DFT results

r²SCAN gives NaPtTe₂ [R-3m] a formation energy from the elements of -0.54 eV/atom.
GGA-PBE predicts that MnCr2O6 [P42/mnm] has a formation energy from the elements of -1.81 eV/atom.
r²SCAN+rVV10 gives LaCo₃Ni₂ [P6/mmm] a formation energy from the elements of -0.03 eV/atom.
In the lab, MoTe2 (P21/m) shows a formation enthalpy of -84 kJ/mol (powder, 298.15 K, quoted from O'Hare and Hope). r²SCAN+D4 predicts that molybdenum ditelluride [P3m1] has a formation energy from the elements of -0.23 eV/atom.
r²SCAN predicts that EuGd2TlN [P4/mmm] has a formation energy from the elements of -0.95 eV/atom.
r²SCAN+rVV10 gives Mg₂GeSe₄ [I-42m] a formation energy from the elements of -0.93 eV/atom.
r²SCAN+D4 gives C₃Se₂Cl₄ [P2₁/m] a formation energy from the elements of -0.02 eV/atom.
In experiments on NaNO3 (R-3c), the formation enthalpy is -467.85 kJ/mol (298 K). r²SCAN gives NaNO3 [P63/m] a formation energy from the elements of -0.95 eV/atom.
r²SCAN gives KRh2S2 [I4/mmm] a formation energy from the elements of -0.61 eV/atom.
GGA-PBE predicts that ErPt2Si [Pnma] has a formation energy from the elements of -1.18 eV/atom.
r²SCAN+U gives CdFeSc₄O₈ [F-43m] a formation energy from the elements of -3.19 eV/atom.
r²SCAN gives Sr2CoO3F [Cmmm] a formation energy from the elements of -2.65 eV/atom.
r²SCAN+rVV10 gives Hf₅Co₄Te₂ [I4/mmm] a formation energy from the elements of -0.36 eV/atom.
r²SCANh predicts that SrCa₂MoO₆ [P-1] has a formation energy from the elements of -2.88 eV/atom.
r²SCAN predicts that NaGaSi₂O₆ [P-4] has a formation energy from the elements of -2.61 eV/atom.
r²SCAN+rVV10 gives Li₄AgBiS₄ [R-3m] a formation energy from the elements of -0.99 eV/atom.
r²SCAN gives Cu₃GaHfSe₄ [P-43m] a formation energy from the elements of -0.48 eV/atom.
r²SCAN predicts that RbSn [P4₂/nmc] has a formation energy from the elements of -0.36 eV/atom.
r²SCAN gives Ca₂Be₃SiAs₂ [P6₃/mmc] a formation energy from the elements of -0.62 eV/atom.
r²SCAN gives CdCoVO₄ [Imma] a formation energy from the elements of -1.80 eV/atom.
r²SCAN predicts that Ca2LuRuO6 [P42/n] has a formation energy from the elements of -2.71 eV/atom.
r²SCAN predicts that Li7Au2As3 [P3m1] (no spin) has a formation energy from the elements of -0.64 eV/atom.
r²SCAN gives TlBaLuF₆ [P-6] a formation energy from the elements of -3.74 eV/atom.
r²SCAN+D4 predicts that Zr₂I₃Br₃ [P-62m] has a formation energy from the elements of -1.36 eV/atom.